Computed values

Q: What does PBE+D3(BJ) give for As1 Br1 Ta1 (P-3m1)?
A: The volume is 20 Å³ per atom.

In the lab, Co (Fm-3m) shows a Young's modulus of 199.7 GPa (β (fcc), 298 K) and a C11 of 225 GPa (298 K). In the lab, Co (P63/mmc) shows a shear modulus of 75 GPa.
Task: estimate the DFT-PBEsol result for fcc Co.
Answer: near-Fermi-level density of states (DOS, window half-width ≈ 0.2 eV) 1.140 states/eV per atom, average Fermi velocity 3.758 10⁵ m/s, spin polarization near E<sub>F</sub> -73.03 %, G<sub>VRH</sub> 116.9 GPa, Young's modulus (Voigt–Reuss–Hill average) 302.2 GPa and C11 333.9 GPa

Q: What does DFT (LDA) give for Mo1 S4 V1 (P-6m2)?
A: The near-Fermi-level density of states (DOS, window half-width ≈ 0.2 eV) is 0.493 states/eV per atom, the spin polarization near E<sub>F</sub> is -13.28 % and the maximum spin magnetic moment on a single atom is 0.252 μB.

Task: estimate the DFT-PBE result for Ru2 Ta1 Ti1 (Fm-3m).
Answer: compression modulus 235 GPa

Q: What does DFT-PBE give for tetragonal ZrOS (P4/nmm) (+2% biaxial strain in the (001) plane, other dimensions held)?
A: The lowest optical-branch frequency at the BZ center (negative for an imaginary mode) is 149.9 cm-1.

Task: estimate the GFN1-xTB (tight binding) result for SnGe3 (P3m1).
Answer: volume 26 Å³ per atom

Task: estimate the PET-OMat-S (machine-learned potential) result for Cd1 Mg3 S6 Zn2 (P3m1).
Answer: G<sub>VRH</sub> 22.08 GPa, Young's modulus (Voigt–Reuss–Hill average) 58.77 GPa, C11 88.71 GPa, C12 45.43 GPa, C13 37.30 GPa and C33 103.2 GPa

Experiment gives Cr1 N1 (Fm-3m) a volume of 8.92 Å³/atom (diffraction).
Task: estimate the DFT-PBE result for Cr1 N1 (P-6m2).
Answer: volume 8 Å³ per atom

Task: estimate the DFT-PBE result for VRuP6 (P-1).
Answer: volume 16 Å³ per atom

Q: What does DFT-PBE give for KLaTi2O6 (Amm2) (on the lattice of KLaZr2O6)?
A: The avg. NN distance r<sub>NN</sub> is 2.041 Å and the ⟨d<sub>NN</sub>⟩ (Ti site, 6-fold coordination) is 2.113 Å.

Q: What does DFT-PBE give for Cl1 Mg2 P1 (R3m)?
A: The lowest optical-branch frequency at the BZ center (negative for an imaginary mode) is 68.49 cm-1.

Q: What does PET-OMAD-S (machine-learned potential) give for B2 Si1 Ti3 (P6<sub>3</sub>/mmc)?
A: The ΔH<sub>f</sub> is -0.5 eV/atom.

Q: What does DFT-PBEsol give for Hg1 Lu1 (Pm-3m) (on the lattice of LaHg)?
A: The calculated E<sub>g</sub> is 0.0 eV.

Task: estimate the PET-OMat-S (machine-learned potential) result for Fe1 Ni2 Pt3 (Pmmm) (+0.5% biaxial strain in the (001) plane).
Answer: strain energy per atom 0.758 meV/atom and average in-plane normal stress (+ tensile, − compressive) 1.784 GPa

Q: What does DFT-HSE06 give for alpha-BiB<sub>3</sub>O<sub>6</sub> (+2.25% biaxial strain in the (100) plane)?
A: The calculated minimum direct band gap is 5.502 eV.

Task: estimate the Tersoff (force field) result for ordered Ge<sub>0.75</sub>Si<sub>0.25</sub> (C2/m) (+1.6% biaxial strain in the (100) plane).
Answer: volume 22 Å³ per atom

Task: estimate the PET-OMat-S (machine-learned potential) result for delafossite CuInO<sub>2</sub> (-1% biaxial strain in the (10-10) plane).
Answer: lowest optical-branch frequency at the BZ center (negative for an imaginary mode) 126.2 cm-1

Q: What does MACE-MPA-0 (machine-learned potential) give for As2 Ba2 Sn1 (Cmc2<sub>1</sub>)?
A: The lowest optical-branch frequency at the BZ center (negative for an imaginary mode) is 35.02 cm-1.

Task: estimate the DFT-PBE result for Ge1 O2 Pb1 (Cmc2<sub>1</sub>).
Answer: volume 17 Å³ per atom

Q: What does DFT-PBE give for Ag3 Cu2 Pd1 Sn2 (Pm)?
A: The calculated E<sub>g</sub> is 0.0 eV.

Q: What does DFT-HSE06 give for Cs2 I6 Sn1 (Fm-3m) (-2% uniaxial strain along [001])?
A: The calculated minimum direct band gap is 0.942 eV.

In the lab, FeAs (Pnma) shows a band gap of 0 eV (metallic, no gap).
Q: What does PBE+D2 give for westerveldite (FeAs)?
A: The calculated E<sub>g</sub> is 0.0 eV.

Q: What does DFT-PBEsol give for BaTiO3 (Amm2) (remark: doubtful)?
A: The harmonic mean of the directional hole effective masses is 1.152 mₑ.

Q: What does DFT-PBEsol give for wurtzite CdTe (+0.5% biaxial strain in the (0001) plane)?
A: The strain energy per atom is 0.259 meV/atom and the average in-plane normal stress (+ tensile, − compressive) is 0.362 GPa.